DFT results

crystal	symmetry	system	measured	method	remark	result
magnesium orthosilicate (Mg$_2$SiO$_4$)	Pmma, No. 51	-	Mg2SiO4 (forsterite, Pnma): band gap 7.8 eV	HSE06	-	calculated minimum direct energy gap 5.54 eV
SnWO4	P213	-	bulk modulus 22.9 GPa (powder, synchrotron XRD in a diamond-anvil cell)	PBEsol	-	bulk modulus B$_0$ 19 GPa
InAuMn$_2$Te$_2$O$_{12}$	P$\bar{1}$, No. 2	-	-	r2SCAN+U	with spin-orbit coupling	formation energy ΔE$_{cp}$ relative to the most competing phases 46 meV atom⁻¹
Sr3Y8CuF32	Pm	-	-	r2SCAN0	-	cell volume per atom 13.3 Å3/atom
NbNi6Al	P63/mmc	-	-	r2SCAN	-	E$_f$ -0.36 eV per atom
Ga$_3$InO$_6$	Cm, No. 8	H interstitial	-	derived from HSE06, and from a hydrogen-like model (on r2SCAN's band mass), and from the study of a defect (r2SCAN, against HSE06's band edges)	-	ΔE$_f$(H⁺) for E$_F$ at the donor level of hydrogen 1.28 eV
Ba$_2$AsO$_4$Cl	Pbcm, No. 57	-	-	a search for surface states (r2SCAN)	-	calculated energy range of the band gap covered by surface states 0.19 eV; calculated extension of filled surface states into the gap from the valence band edge 0.19 eV; calculated in-gap extent of unoccupied surface states below the bulk CBM 0.00 eV
Hf$_5$As$_4$	Cmce, No. 64	-	-	r2SCAN	-	E$_f$ -0.96 eV per atom
NbRuCa$_2$O$_6$	P2$_1$/c, No. 14	-	-	r2SCAN	-	E$_f$ -2.68 eV per atom
Cd2ZnSe3	Pnma	-	-	r2SCAN+rVV10	-	cell volume per atom 26.8 Å3/atom
RbSeS	P-1	-	-	r2SCAN+rVV10	-	crystal density 3.43 g cm⁻³; formation energy ΔE$_{cp}$ relative to the most competing phases 47 meV atom⁻¹; crystal binding energy relative to isolated atoms 2.99 eV per atom
VBaKO$_4$	Pnma, No. 62	-	-	PBE0	-	E$_f$ -2.75 eV per atom
GdYBi16As6Te18	P1	-	-	r2SCAN+rVV10	with spin-orbit coupling	formation energy ΔE$_{cp}$ relative to the most competing phases 100 meV atom⁻¹
CaSi4O9	C2/m	-	-	r2SCAN	-	crystal density 2.70 g cm⁻³; crystal binding energy relative to isolated atoms 6.33 eV per atom
α-lithia	-	gap: HSE06, wavelength: 355, thickness: 500	refractive index 1.644 (antifluorite (C1), at 589 nm)	r2SCAN with independent particles and HSE06's gap, at long wavelengths	-	n(0) (IPA) 1.61; long-wavelength birefringence in the independent-particle approximation 0.000
CaBe$_2$N$_2$H$_6$F$_6$	P$\bar{3}$, No. 147	-	-	r2SCAN+rVV10	-	shear modulus 20 GPa; Young's modulus 48 GPa
Au$_4$K$_3$Te$_4$	P6$_3$/mmc, No. 194	-	-	r2SCAN	-	net magnetization 0.00 μB/atom
CoBaGeO$_4$	P6$_3$, No. 173	-	-	r2SCAN+U	the magnetic order is undecided	maximum local magnetic moment 2.49 μB; magnetisation μ$_{0M}$ 0.00 T; magnetic energy difference ΔE = E$_{other}$ − E$_{FM}$ (lowest-energy other order) -1.3 meV per magnetic atom
silicon nitride (Si$_3$N$_4$)	C2/m, No. 12	-	Si3N4 (phase not stated): mean surface energy 1.8 J/m² (powder, clean, not oxidised)	r2SCAN	-	area-averaged γ of the equilibrium crystal shape (ECS) 1.83 J m⁻²; surface area fraction of the dominant form on the equilibrium crystal shape 41 %; flatness of the Wulff construction 1.65; elongation of the Wulff polyhedron 1.04; degree of sphericity of the equilibrium crystal habit 0.86; 5 nm particle formation energy -0.999 eV per atom
Be6SiCl4F12	I-43m	-	-	r2SCAN	-	STH binding energy 0.83 eV; hole polaron level above the VBM 2.41 eV
V$_6$YSr$_9$O$_{26}$	Pm, No. 6	-	-	r2SCAN+U	-	crystal density 4.18 g cm⁻³; formation energy ΔE$_{cp}$ relative to the most competing phases 27 meV atom⁻¹
BeBa$_3$O$_4$	R$\bar{3}$c, No. 167	-	-	an optimally tuned hybrid (PBE-based, with a spin-orbit correction)	-	calculated smallest vertical gap minus fundamental gap at the optimally tuned hybrid level 0.07 eV
TcCuO$_4$	Cmcm, No. 63	-	-	r2SCAN+U+rVV10	-	shear modulus 22 GPa; Young's modulus 58 GPa
NiSrO$_2$	P2$_1$2$_1$2$_1$, No. 19	(110)-oriented surface, without spin polarization	-	r2SCAN	-	surface energy 1.40 J m⁻²